Q: What does AM05 give for Ga₂N₄ScY (space group #99)?
A: The mean atomic volume is 11.4 Å^3/atom.

Task: estimate the r²SCAN result for Si₃Sn (space group #156) ([0001] axis strained uniaxially by -3%).
Answer: mean transverse strain ε_trans 0.481 %

Q: What does PBEsol+D3 give for BeCd₃S₃Te (space group #160) (remark: doubtful)?
A: The hole effective mass mh* harmonically averaged over directions is 0.427 mₑ.

Task: estimate the PET-OMAD-S (machine-learned potential) result for Al₄CaMg (space group #216).
Answer: bulk modulus 56 GPa

Q: What does rVV10 give for GeAs4STe6 (space group P-3m1)?
A: The lowest optical phonon frequency at Γ (imaginary shown as negative) is -57.56 cm^-1.

Task: estimate the GGA-PBEsol result for Ba₄Cd₂PSb₃ (space group #8).
Answer: calculated direct band gap 0.541 eV

Q: What does GGA-PBEsol give for Cd4S3Se (space group Cm)?
A: The enthalpy of formation is -0.62 eV per atom.

Task: estimate the r2SCAN+D3(BJ) result for Br₂OS (space group #11) (remark: without LO-TO splitting).
Answer: top zone-centre optical mode 1228 cm^-1

Task: estimate the HSE result for COZr₂ (space group #166) ([0001] axis strained uniaxially by +1%).
Answer: calculated E_gap 0.00 eV

Q: What does HSE give for InZr₂ (space group #194)?
A: The bulk modulus is 106 GPa.

Q: What does HSE give for N₄Sc₄Zr (space group #87) (remark: doubtful: it includes the strain energy of another functional's geometry)?
A: The enthalpy of formation is -1.81 eV per atom.

Q: What does DFT-LDA give for Bi₂CaMg₅N₂ (space group #139)?
A: The hole effective mass mh* harmonically averaged over directions is 0.087 mₑ, the Hill shear modulus is 60.82 GPa, the polycrystalline Young's modulus (Hill) is 145.6 GPa, the highest phonon frequency at q = 0 for the cell used in the calculation is 464.0 cm^-1, the Poisson's ratio from the Hill-averaged bulk and shear moduli is 0.197 and the polycrystalline longitudinal sound velocity is 5.251 km/s.

Task: estimate the r²SCAN result for LaPd₃Si (space group #99).
Answer: DOS within ~0.2 eV of EF 0.560 states/eV per atom, direction-averaged Drude plasma frequency 4.188 eV, basal-plane Drude plasma energy ħω_p 3.860 eV, c-axis Drude plasma frequency 4.777 eV, ρ × λ (directional average) 14.92 10⁻¹⁶ Ω m² and ρ0λ within the basal plane 16.86 10⁻¹⁶ Ω m²

Q: What does HSE give for VAu4 (space group I4/mmm) (-1.5% biaxial strain in the (001) plane)?
A: The mean atomic volume is 16.5 Å^3/atom.

Q: What does r²SCAN give for Mo2TiTe6 (space group R-3) (on the lattice of Hf2TiTe6)?
A: The net magnetization is 0.47 μ_B/atom.

Task: estimate the HSE result for HfTiSi (space group Ima2).
Answer: enthalpy of formation -0.74 eV per atom

Q: What does r²SCAN give for Cu4Mg2SiGeS8 (space group Pm)?
A: The calculated direct band gap is 1.506 eV.

Q: What does r²SCAN give for Mg₂Mn₂S₃Te (space group #6)?
A: The calculated density is 3.660 g cm⁻³, the mean nearest-neighbor separation is 2.451 angstrom, the a is 5.276 angstrom, the b is 3.968 angstrom, the c-axis lattice parameter is 8.290 angstrom and the β angle of the conventional unit cell is 92.09 deg.

Task: estimate the LDA+U result for Gd₃Rb₂S₆Tl (space group #12) (remark: doubtful: it includes the strain energy of another functional's geometry).
Answer: ΔE_mix vs. R3̄m GdTlS₂ and R3̄m GdRbS₂ -3.510 meV atom⁻¹

Task: estimate the r2SCAN+D3(BJ)-ATM result for CuAu-ordered AlCuSe₂ (space group #115).
Answer: mean atomic volume 21.4 Å^3/atom
Experimentally, AlCuSe2 (I-42d) has a volume of 21.54 Å³/atom (diffraction).

Q: What does rev-vdW-DF2 give for CdHgSe₄Zn₂ (space group #121)?
A: The highest phonon frequency at q = 0 for the cell used in the calculation is 199.3 cm^-1.

Q: What does r²SCAN give for 2H-ScCuO2 (space group P63/mmc) (+2% uniaxial strain along [0001], other dimensions held) (remark: without LO-TO splitting)?
A: The top zone-centre optical mode is 706 cm^-1.

Q: What does PET-OMAD-S (machine-learned potential) give for Ga₄HfZr₃ (space group #8)?
A: The enthalpy of formation is -0.66 eV per atom.

Task: estimate the MS2 result for Hg₃SeTe₂ (space group #44) (remark: doubtful: it includes the strain energy of another functional's geometry).
Answer: enthalpy of formation -0.16 eV per atom